Simulation summary

With r2SCAN+rVV10, we obtain for Br2 Cl1 Nd1 (space group Pm, monoclinic) a shear modulus of 19 GPa and a Young's modulus of 50 GPa.
With r2SCAN, from the Fermi surface, we obtain for FeNiAs (space group Pm) a mean plasma frequency of 1.01 eV.
Calculations on Ga1 In1 Se3 (space group P6$_{1}$, hexagonal) with r²SCAN yield a density of 5.12 g/cm³, an energy above competing phases of -12 meV/atom and a cohesive energy of 3.27 eV/atom.
Calculations on Cu1 O1 Se1 Tb1 (space group P4/nmm, tetragonal) with r²SCAN yield a volume of 16 Å³ per atom.
With r²SCAN, we obtain for Cr1 Cs2 Cu1 S4 (space group Fddd, orthorhombic) a density of 3.62 g/cm³, an energy above competing phases of 8 meV/atom, a cohesive energy of 3.57 eV/atom and a states at Fermi level of 0.54 per eV per atom.
With Boltzmann equation in r2SCAN, we obtain for Ca3 O7 Sn2 (space group Cmc2$_{1}$, orthorhombic) a share of the lattice thermal conductivity that is tunnelling between modes at 300 K by the Boltzmann equation in r2SCAN of 13.46 %, a ratio of the best direction's lattice thermal conductivity to the worst's at 300 K by the Boltzmann equation in r2SCAN of 1.29, a lattice thermal conductivity in its worst direction at 300 K by the Boltzmann equation in r2SCAN of 4.11 W/(m K), a mean width of the phonons, as a share of their frequency, at 300 K by the Boltzmann equation in r2SCAN of 1.99 % and a mean lattice thermal conductivity in r2SCAN at 300 K of 4.76 W/(m K).
Calculations on Bi1 Cr1 O4 (space group I4$_{1}$/amd, tetragonal) with HSE06 yield a theoretical least direct gap of 1.65 eV.
Calculations on Fe1 O6 Sr2 U1 (space group P2$_{1}$/c, monoclinic) with r2SCAN+U yield a density of 6.81 g/cm³ and an energy above competing phases of -2 meV/atom.
Calculations on Ge2 La1 Tc2 (space group C2/m, monoclinic) with r²SCAN yield a density of 8.23 g/cm³, an energy above competing phases of -8 meV/atom, a cohesive energy of 5.41 eV/atom and a states at Fermi level of 0.43 per eV per atom.
Calculations on SrGeO3 (space group Pm-3m) with TASK yield a theoretical band gap of 1.8 eV. In experiments on SrGeO3 (Pm-3m), the band gap is 2.8 eV (cubic perovskite).
Calculations on Sr6Nb2O11 (space group P1) with HSE06 yield a formation energy of -3.0 eV per atom.
Calculations on Au3 Na1 O4 (space group P2$_{1}$/c, monoclinic) with r²SCAN yield a formation energy of -0.5 eV per atom.
With r2SCAN, from the Fermi surface, we obtain for Al3 Co4 Ti1 (space group R$\bar{3}$m, rhombohedral) a mean plasma frequency of 3.45 eV.
With r2SCANh, we obtain for CuHg2BS4 (space group I-42m) a formation energy of -0.3 eV per atom.
Calculations on dihafnium silicide (space group I4/mcm, tetragonal) with the bands' velocities (r2SCAN, with PBEsol's spin-orbit correction) yield a plasma energy in r2SCAN of 3.47 eV.
With r2SCAN+rVV10, we obtain for a Ba2 Ge1 Se2 Te2(011) slab (space group P2$_{1}$/m, monoclinic) a surface energy of 0.4 J/m².
With r²SCAN, we obtain for Na3Tl (space group I4/mmm) a density of 3.89 g/cm³, an energy above competing phases of 8 meV/atom, a cohesive energy of 1.43 eV/atom and a states at Fermi level of 0.54 per eV per atom.
With strained cells' stresses (r2SCAN), we obtain for Cd1 Cu2 Se4 Si1 (space group I$\bar{4}$2m, tetragonal) (temperature: 300, bands: hse06, carriers: holes, doping: 19) a longitudinal modulus, as AMSET was given it of 102 GPa.
With r²SCAN, we obtain for a B4 Cr1 Hf1(10$\bar{1}$3) slab (space group P6/mmm, hexagonal) a work function of 4.4 eV.
With a photodiode's simulation (drift-diffusion, with HSE06's gap and AMSET on r2SCAN's bands), we obtain for As1 In1 Se1 (space group Pnma, orthorhombic) a photodiode bandwidth of 8.69 GHz, a bandwidth-efficiency product of 8.69 GHz, a saturation current density of 574.5 A/cm² and a quantum efficiency at 670 nm of 100 %.
Calculations on O6 Re2 Sb1 (space group C2/c, monoclinic) with r²SCAN yield a formation energy of -1.6 eV per atom.
Calculations on Ga2 O6 Sr3 (space group I4/mmm, tetragonal) with derived from AMSET without the carriers' screening of phonons (r2SCAN's bands fitted to HSE06's, with spin-orbit coupling), and from the phonons' Boltzmann equation (r2SCAN) yield a peak figure of merit with electrons at 900 K for the lattice scaled from 300 K of 0.080.
Calculations on Hf1 O6 Pr1 Sb1 (space group P312, trigonal) with Boltzmann equation in r2SCAN yield a share of the lattice thermal conductivity that is tunnelling between modes at 300 K by the Boltzmann equation in r2SCAN of 2.87 %, a ratio of the best direction's lattice thermal conductivity to the worst's at 300 K by the Boltzmann equation in r2SCAN of 1.36, a lattice thermal conductivity in its worst direction at 300 K by the Boltzmann equation in r2SCAN of 5.10 W/(m K), a mean width of the phonons, as a share of their frequency, at 300 K by the Boltzmann equation in r2SCAN of 1.36 % and a mean lattice thermal conductivity in r2SCAN at 300 K of 6.32 W/(m K).
With HSE06, we obtain for NaGdTi2O6 (space group Pmn21) a theoretical band gap of 4.0 eV.
Calculations on Ag5 Ba2 La1 S6 (space group C2/m, monoclinic) with a photodiode's simulation (drift-diffusion, with HSE06's gap and AMSET on r2SCAN's bands) yield a photodiode bandwidth of 1.23 GHz, a bandwidth-efficiency product of 1.23 GHz, a saturation current density of 109.3 A/cm² and a quantum efficiency at 355 nm of 100 %.
With B3LYP, we obtain for Mg1 O2 Zn1 (space group P3m1, trigonal) a theoretical band gap of 3.9 eV. Measurements on Mg1 O2 Zn1 (alloy, P63mc) find a band gap of 4.5 eV (film).
Calculations on chalcopyrite copper gallium telluride (temperature: 300) with Boltzmann equation in r2SCAN+rVV10 yield a mean lattice thermal conductivity at 300 K by the Boltzmann equation in r2SCAN of 13.20 W/(m K), a lattice thermal conductivity in its worst direction at 300 K by the Boltzmann equation in r2SCAN of 13.16 W/(m K), a ratio of the best direction's lattice thermal conductivity to the worst's at 300 K by the Boltzmann equation in r2SCAN of 1.00, a mean width of the phonons, as a share of their frequency, at 300 K by the Boltzmann equation in r2SCAN of 1.00 % and a share of the lattice thermal conductivity that is tunnelling between modes at 300 K by the Boltzmann equation in r2SCAN of 1.19 %. In the lab, it shows a thermal conductivity of 6.4 W/(m K) (chalcopyrite).
With r2SCAN, with independent particles, we obtain for Ga2 Ir2 Na1 (space group P4/nmm, tetragonal) a film's extinction coefficient k at 193 nm of 1.29, a film's refractive index n at 193 nm of 1.17 and a thickness for an optical density of 3 at 193 nm of 86 nm.
Calculations on Fe6 Ge6 Sc1 (space group P6/mmm, hexagonal) with r²SCAN yield a volume of 14 Å³ per atom. Measurements on it find a volume of 13.66 Å³/atom (diffraction).
Calculations on an As3 In4 S1(111) slab (space group I$\bar{4}$2m, tetragonal) with r2SCAN+rVV10 yield a surface energy of 0.4 J/m².
With r²SCAN, we obtain for NbNiAs2 (space group Pnma) a formation energy of -0.5 eV per atom.
With r2SCAN+U, we obtain for Ge2 Mn1 O6 (space group P4$_{2}$/mnm, tetragonal) a volume of 9 Å³ per atom.